V2CP MAX phase by HISS+SOC -> calculated bandgap 0.0 eV
BaSe3 in Cmcm by MS2 (remark: doubtful: it includes the strain energy of another functional's geometry) -> heat of formation -1.1 eV per atom
ZnLiBO3 in P-1 by r²SCAN (remark: without LO-TO splitting) -> top zone-centre optical mode 1288 1/cm
AlGaTi in P-6m2 by GGA-PBEsol -> lowest optical phonon frequency at Γ (imaginary shown as negative) 82.01 1/cm
Ga3B4P7 in I-4m2, under biaxial strain of -1% in the (100) plane by r2SCAN+D4 -> calculated bandgap 0.4 eV
Ag3PS4 in Pmn2_1, under biaxial strain of -0.5% in the (100) plane by GGA-PBEsol -> mean atomic volume 21 A^3/atom [measured: unstrained Ag3PS4 (Pmn21): volume = 21.32 Å³/atom (diffraction)]
TlCaSbBr2Cl4 in C2, +3% uniaxial deformation along [001] by r²SCAN -> mean atomic volume 35 A^3/atom
Al5CoY in P4/mmm by GGA-PBEsol -> lowest optical phonon frequency at Γ (imaginary shown as negative) 161.5 1/cm
Zn3Cd3MgS7 in R3m by r²SCAN (remark: without LO-TO splitting) -> top zone-centre optical mode 397 1/cm
CuGaTeS in Cc by r2SCAN+rVV10+SOC -> energy relative to the composition-weighted average of CuGaS2 and CuGaTe2 in their I-42d forms 37.52 meV atom⁻¹
K2MgGeO4 in I-4 by GGA-PBEsol -> Debye temperature from elastic constants 371.8 K
PdRb2F3Cl in Amm2 by r²SCAN -> mean atomic volume 22 A^3/atom
Ga2In3B2P7 in R3m by r²SCAN -> heat of formation -0.1 eV per atom
Ir2TaMg in Pmmm by HSE -> shear sound speed (polycrystalline) 2.586 km s⁻¹, Debye temperature from elastic constants 344.0 K
Co2ZnTi3 in P4/mmm by GGA-PBEsol (remark: without LO-TO splitting) -> top zone-centre optical mode 315 1/cm
WYMgSrO6 in Cm, using the CaMgYWO6 cell parameters by GGA-PBEsol -> mean density of states in a window of roughly ±0.2 eV centred on EF 0.513 states/eV per atom